First-principles data

| Formula | Space group | Case | expt. | Functional | Remark | Result |
|---|---|---|---|---|---|---|
| tetragonal CaSnS₂ | P4/nmm | - | - | r2SCAN+rVV10 | - | V/N 23.7 Å^3/atom |
| tetragonal Th₃Ni₄Sb₄ | I-42m | - | - | DFT-HSE06 | - | calculated electronic band gap 0.57 eV |
| (Br2)(NH3)2 | R-3m | - | - | vdW-DF2 | - | net magnetization 0.00 μB per atom |
| BaAgAs | P63/mmc | - | volume 27.32 Å³/atom (diffraction) | DFT-r2SCAN | - | V/N 27.8 Å^3/atom |
| monoclinic TlCuMnF₆ | C2/c | - | - | DFT-r2SCAN | the magnetic order is undecided | net magnetization 0.00 μB per atom |
| rhombohedral SrFeInO₄ | R3m | - | - | r2SCAN+U | - | calculated smallest direct band-gap energy Eg,dir 2.07 eV |
| monoclinic LiAsSe₂ | Cc | - | - | r2SCAN+D4 | - | net magnetization 0.00 μB per atom |
| trigonal (H₃O)₂ThBr₆ | P321 | - | - | r2SCAN+rVV10 | - | calculated electronic band gap 3.68 eV |
| La4NiPtSb4 | P21/m | no spin | - | DFT-r2SCAN | - | V/N 28.7 Å^3/atom |
| cubic U₂Rh₆B | Fm-3m | no spin | - | DFT-r2SCAN | - | formation energy from the elements -0.67 eV/atom |
| Ag9Te | P3 | no spin | - | r2SCAN+rVV10 | - | calculated electronic band gap 0.00 eV |
| monoclinic LiCeO₂ | P2₁/c | - | - | r2SCAN+U | - | calculated electronic band gap 1.39 eV |
| Na2PtO3 | Fddd | - | - | DFT-HSE06 | - | calculated electronic band gap 3.28 eV |
| Cs2Ag2CrS4 | Fddd | - | - | r2SCAN+rVV10 | the magnetic order is undecided | largest site-resolved magnetic moment 1.90 μ_B; magnetic polarization J 0.09 T; magnetic energy difference ΔE = E_other − EFM (lowest-energy other order) 0.0 meV per magnetic atom |
| MnPt(CN)2 | I-4m2 | - | - | DFT-r2SCAN | - | volumetric mass density 6.21 g/cm3; cohesive energy (E_coh) 5.53 eV/atom; DOS at EF 0.028 per eV per atom |
| orthorhombic BaEuGd₂O₅ | Cmcm | - | - | DFT-PBE | - | formation energy from the elements -3.08 eV/atom |
| Ba2AuBi6 | Fm-3m | - | - | DFT-r2SCAN | - | V/N 34.1 Å^3/atom |
| hexagonal Ti₅Sn₃Si | P6₃/mcm | - | - | DFT-r2SCAN | - | net magnetization 0.00 μB per atom |
| cubic Ba₂ZrTiO₆ | Fm-3m | - | Ba2ZrTiO6 (alloy, Pm-3m): band gap 3.3 eV (diffuse reflectance) | DFT-HSE06 | - | calculated electronic band gap 3.90 eV |
| beta-TeO₂ | - | - | density 5.83 g/cm³ (tellurite, calculated from unit cell, X-ray); TeO2 (P41212): cohesive energy 3.57 eV per atom (heats of formation) | DFT-r2SCAN | - | volumetric mass density 5.55 g/cm3; energy relative to the most stable decomposition products -63 meV/atom; cohesive energy (E_coh) 3.71 eV/atom |
| tetragonal Mg₃Pt₅O₈ | P-4m2 | - | - | DFT-r2SCAN | - | formation energy from the elements -1.20 eV/atom |
| tetragonal ZnBe₂N₂ | I-4m2 | - | - | DFT-HSE06 | - | formation energy from the elements -0.72 eV/atom |
| orthorhombic PbCuO₂ | Imma | double counting: following, kelvin: 600 | - | PBEsol+DMFT at 600 K | - | DMFT magnetic-ion character of the band-edge states (lesser of the two edge values, 0 if there is no gap or a broad band defines it) 39 % |
| triclinic Na₃Fe₄O₇ | P1 | transition: Néel | - | r2SCAN+U fit to orders, Monte Carlo | - | Néel temperature TN from a fit to the energies of magnetic orderings 564 K |
| trigonal LiSr₂Mg₂N₃ | P3m1 | - | - | r2SCAN+rVV10, harmonic | - | lowest zone-center optical phonon frequency from r2SCAN (imaginary modes shown as negative) 92 1/cm; r2SCAN wavenumber of the highest optical mode at Γ excluding the non-analytical term 553 1/cm; DFT (r2SCAN) frequency of the lowest-lying period-doubling lattice mode (imaginary taken as negative) 49 1/cm; r2SCAN most negative phonon frequency (0 if no imaginary modes) 0 1/cm; ω_max (r2SCAN) 590 1/cm; average phonon frequency (r2SCAN) 310 1/cm |
| CsCuTe4 | Cmcm | - | - | DFT-PBE | - | volumetric mass density 5.43 g/cm3; energy relative to the most stable decomposition products 67 meV/atom; cohesive energy (E_coh) 2.61 eV/atom; DOS at EF 0.56 per eV per atom |
| rhombohedral Mn₂VSbO₆ | R-3 | - | - | r2SCAN+U | - | volumetric mass density 5.32 g/cm3 |
| phoenicochroite (Pb₂CrO₅) | - | - | volume 16.03 Å³/atom (diffraction) | DFT-r2SCAN | - | V/N 16.2 Å^3/atom |
| cubic Na₃Al₃P₄ | P-43m | - | - | r2SCANh | - | V/N 20.7 Å^3/atom |
| B2 RuGa | Pm-3m | - | - | DFT-PBE | - | volumetric mass density 10.22 g/cm3; cohesive energy (E_coh) 4.96 eV/atom; DOS at EF 0.96 per eV per atom |
| Li3CoO4 | Cmmm | - | - | r2SCAN+U | - | V/N 8.0 Å^3/atom |
| rhombohedral AgSbS₂ | R3 | - | AgSbS2 (miargyrite, monoclinic, Cc): band gap 1.72 eV (powder, diffuse reflectance spectroscopy) | DFT-HSE06 | - | calculated smallest direct band-gap energy Eg,dir 1.87 eV |